Simulation summary

According to optB88-vdW, Tl3CuNb2Se12 in P21/c has a formation energy of -0.5 eV/atom.
According to revPBE+D3, Tl₂CdSnSe₄ in I4̄2m has a formation energy of -0.4 eV/atom.
According to PBE, CsCl-type thallium bromide in Pm3̄m has a formation energy of -0.8 eV/atom. Measurements on it find a formation enthalpy of -173.2 kJ/mol (298.15 K).
According to optB88-vdW, vanadyl molybdate in P4/n has a formation energy of -2.3 eV/atom.
According to revPBE, NaInSe2 in R-3m has a formation energy of -0.8 eV/atom.
At the HSEsol level, CsCl-type LaAg shows a formation energy of -0.3 eV/atom.
According to PBE+D3, L12 TiRh₃ has a formation energy of -0.6 eV/atom.
According to RPBE, Ba3Er2P4S16 in Pbcn has a formation energy of -1.1 eV/atom.
According to HSE06+D3, K3CdB5O10 in P21/c has a formation energy of -2.4 eV/atom.
According to optB86b-vdW, Heusler Co₂MnSi has a formation energy of -0.4 eV/atom. Experiment gives it a formation enthalpy of -169 kJ/mol, or -0.439 eV per atom (at 298 K, by direct synthesis calorimetry).
At the optB88-vdW level, Ca5(PO4)3F in P63/m shows a formation energy of -3.2 eV/atom. In the lab, it shows a formation enthalpy of -13744 kJ/mol for Ca10(PO4)6F2 (fluorapatite, 298 K, natural).
At the AM05 level, indium(I) iodide in Cmcm shows a formation energy of -0.4 eV/atom. When it is measured, the formation enthalpy is -116.3 kJ/mol, or -0.6027 eV/atom (298 K).
According to rVV10, NaAsS₂ in P2₁/c has a formation energy of -0.7 eV/atom.
At the PBE level, rock-salt lithium chloride in Fm3̄m shows a formation energy of -1.8 eV/atom. As measured, it has a formation enthalpy of -408.5 kJ/mol (compiled standard enthalpy).
According to optB86b-vdW, rock-salt silver bromide has a formation energy of -0.3 eV/atom. Experiment gives it a formation enthalpy of -99.5 kJ/mol, or -0.516 eV/atom (298 K).
At the optB88-vdW level, Pb₃Bi(PO₄)₃ in Cc shows a formation energy of -2.1 eV/atom.
According to PBEsol, Cu2MnIn in Fm-3m has a formation energy of 0.1 eV/atom.
At the LDA level, Li3Al2 in R-3m shows a formation energy of -0.2 eV/atom.
At the BEEF-vdW, with its ensemble's spread level, zinc-blende InP in F-43m shows a formation energy of -0.2 eV/atom. When InP (F-43m) is measured, the formation enthalpy is -22 kcal/mol, or -0.477 eV/atom (sphalerite, 298 K).
At the PBE+D3 level, HoNiSb in F4̄3m shows a formation energy of -0.9 eV/atom.
According to PBE0, LaAl in Cmcm has a formation energy of -0.5 eV/atom.
At the HSE06+D3 level, alpha-cadmium arsenide in I4₁/acd shows a formation energy of -0.1 eV/atom. Experimentally, it has a formation enthalpy of -41.84 kJ/mol (tetragonal, 298 K).
At the LDA level, NaSb in P2₁/c shows a formation energy of -0.3 eV/atom. Measurements on it find a formation enthalpy of -66.2 kJ/mol.
At the r2SCANh level, Cs₂W₃O₉(TeO₃) in P6₃ shows a formation energy of -2.2 eV/atom.
According to r2SCAN-L, HfAu₃ in Pmmn has a formation energy of -0.4 eV/atom.
According to r2SCANh, Na₂Mg(CO₃)₂ in R3̄ has a formation energy of -2.0 eV/atom.
According to vdW-DF2, YCd₄O(BO₃)₃ in Cm has a formation energy of -2.3 eV/atom.
According to r2SCANh, antiferroelectric potassium cyanide has a formation energy of -0.4 eV/atom. Measurements on KCN (Fm-3m) find a formation enthalpy of -113.5 kJ/mol (298 K).
At the r2SCAN, corrected for spin-orbit coupling level, titanium tin carbide MAX phase in P6₃/mmc shows a formation energy of -0.8 eV/atom.
At the vdW-DF3-opt2 level, yttrium chloride in C2/m shows a formation energy of -2.5 eV/atom. As measured, it has a formation enthalpy of -234.8 kcal/mol, or -2.545 eV/atom (298 K, solution calorimetry).
According to PBE+D3, CsBa₂SnS₄Cl in P2₁/c has a formation energy of -1.7 eV/atom.
At the rVV10 level, β-potassium sulfate shows a formation energy of -2.0 eV/atom. Experimentally, K2SO4 (Pnma) has a formation enthalpy of -1438 kJ/mol, or -2.129 eV/atom (orthorhombic).